Calculated properties

| Formula | Symmetry | System | Functional | Remark | Volume [Å³ per atom] | experiment |
|---|---|---|---|---|---|---|
| V2NbTa2C5 | #44 | - | DFT (r2SCAN) | - | 10.4 | - |
| Li3N | #191 | - | SevenNet-0 (machine-learned potential) | - | 11.2 | volume = 11.36 Å³/atom (diffraction) |
| Ca3NiReSe7 | #107 | at 1.5 GPa | PET-OMAD-S (machine-learned potential) | - | 21.9 | - |
| In3NP2 | #156 | - | DFT (LDA) | - | 21.5 | - |
| Mn3Co6Ga2Sb | #164 | - | PET-OMat-S (machine-learned potential) | - | 12.3 | - |
| zincblende CdSe | - | - | DFT (PBE) | - | 29.6 | CdSe (P63mc): volume = 28.05 Å³/atom (diffraction) |
| ordered Cd0.5Zn0.5Te | #160 | - | AM05 | - | 31.3 | - |
| HfTaNbC3 | #156 | uniaxial strain ε = -1% along [0001] | DFT (PBE) | - | 11.6 | - |
| In3Au5Se4 | C2/m | - | MACE-MPA-0 (machine-learned potential) | - | 27.9 | - |
| TiTaGeSi3 | #21 | - | PET-OMat-S (machine-learned potential) | - | 14.9 | - |
| cubic ScB12 | - | - | LAK | - | 7.8 | volume = 7.80 Å³/atom (diffraction) |
| delta-TiH2 | Fm-3m | -2.4% uniaxial strain along [111] | DFT (r2SCAN) | - | 7.2 | unstrained TiH2 (Fm-3m): volume = 7.42 Å³/atom (diffraction) |
| Cd3MnAs2I2 | #156 | uniaxial strain ε = +2% along [1-100] | DFT (PBEsol) | - | 32.1 | - |
| ordered CsGeCl1.5Br1.5 | #115 | - | DFT (PBE) | - | 33.0 | - |
| Cr3Ge2 | #187 | - | DFT (PBEsol) | - | 13.5 | - |
| In3Sn2 | #69 | (001) in-plane biaxial strain of +2.4% | DFT (LDA) | - | 25.8 | - |
| Ta3NbCo8 | R3m | -1.5% biaxial strain in the (0001) plane | PET-OMat-S (machine-learned potential) | - | 12.4 | - |
| GeSi5N8 | R-3m | - | DFT (r2SCAN) | - | 8.6 | - |
| ordered Ba0.5Ca0.5TiO3 | #123 | at 8 GPa | PET-OMat-S (machine-learned potential) | - | 11.9 | - |
| MnGa2SiO6 | P-6m2 | at 6 GPa | DFT (PBEsol) | - | 10.0 | - |
| Ir | P63/mmc | - | PW91 | - | 14.6 | Ir (Fm-3m): volume = 14.15 Å³/atom (diffraction) |
| ordered ZrS0.5Se1.5 | #164 | ordering with P-3m1 symmetry, 25% of pairs unlike | GFN1-xTB (tight binding) | doubtful: it relaxed to a cell whose proportions differ from the given one's by over 8% | 23.7 | - |
| rhombohedral perovskite LaAlO3 | - | (11-20) in-plane biaxial strain of +2% | PET-OMat-S (machine-learned potential) | - | 11.4 | unstrained LaAlO3 (R-3c): volume = 11.05 Å³/atom (diffraction) |
| ordered Hf0.5Zr0.5GeO4 | #82 | (100) in-plane biaxial strain of -1% | DFT (PBE) | - | 10.6 | - |
| Li2TiTa | Pmm2 | - | DFT (PBE) | - | 17.3 | - |
| Cu3TaSe2S2 | #35 | (001) in-plane biaxial strain of -1% | DFT (PBEsol) | - | 20.6 | - |
| ZrHfC2 | R-3m | - | optB86b-vdW | - | 12.7 | - |
| RuCo2NiSi8 | P2/m | +1% biaxial strain in the (001) plane | GFN1-xTB (tight binding) | - | 14.7 | - |
| CoNiCu | #156 | (10-10) in-plane biaxial strain of +0.75% | PET-OMat-S (machine-learned potential) | - | 11.2 | - |
| ilmenite-type LiTaO3 | - | - | DFT (PBEsol) | - | 11.1 | LiTaO3 (R3c): volume = 10.56 Å³/atom (diffraction) |
| SrZrO3 | #99 | - | DFT (PBEsol) | - | 14.2 | SrZrO3 (Pnma): volume = 13.79 Å³/atom (diffraction) |
| EuRu2CP | #63 | - | PBE+U | - | 15.4 | - |